Simulation summary

Ti5SnAs6 in C2/m / GGA-PBE / volume 18.7 Å³/atom
LiCuBr₂ (lithium copper bromide) in No. 31 / PET-OMAD-S (machine-learned potential) / volume 23.0 Å³/atom
AsSb in No. 123 / PET-OMat-S (machine-learned potential) / volume 25.7 Å³/atom; vs expt.: AsSb (R-3m): volume = 25.35 Å³/atom (diffraction)
GaB₄P₅ in No. 8, ε_biax = -1.2% in the (001) plane / PET-OMat-S (machine-learned potential) / volume 13.0 Å³/atom